Calculated properties

| compound | space group | system | method | volume [Å³/atom] | lab value |
|---|---|---|---|---|---|
| CaMnC2O6 | R-3 | - | SevenNet-0 (machine-learned potential) | 11.7 | - |
| In3GaS6 | R3, #146 | - | vdW-DF-cx | 21.6 | - |
| SnAg2In | Fm-3m, #225 | at 12 GPa | PET-MAD-S 1.6 (machine-learned potential) | 18.5 | - |
| Ag3Cu3Sn2 | Pmm2, #25 | +1% biaxial strain in the (001) plane | r2SCAN meta-GGA | 16.7 | - |
| Ni4CuAl3 | P4/mmm, #123 | - | PET-OMat-S (machine-learned potential) | 11.8 | - |
| Fe7Co | Immm, #71 | - | MEAM (force field) | 11.7 | - |
| HfSnO4 | Cmmm, #65 | -0.8% biaxial strain in the (010) plane | DFT (PBEsol) | 12.1 | - |
| Pd | - | - | DFT (PBEsol) | 14.6 | volume 14.75 Å³/atom (diffraction) |
| K3NaTe2O6 | P-3, #147 | -3.6% biaxial strain in the (0001) plane | DFT (PBEsol) | 16.9 | - |
| Sb2As2Se3Te3 | Pm, #6 | -2.4% uniaxial strain along [100] | PET-OMAD-S+D3(BJ) (machine-learned potential) | 25.5 | - |
| β-Si3N4 | - | -2% biaxial strain in the (10-10) plane | DFT (PBE) | 10.4 | unstrained Si3N4 (P63/m): volume 10.40 Å³/atom (295 K, diffraction) |
| Ru2Rh3CoAl6 | Pmmm, #47 | -3% uniaxial strain along [001] | DFT (PBE) | 13.0 | - |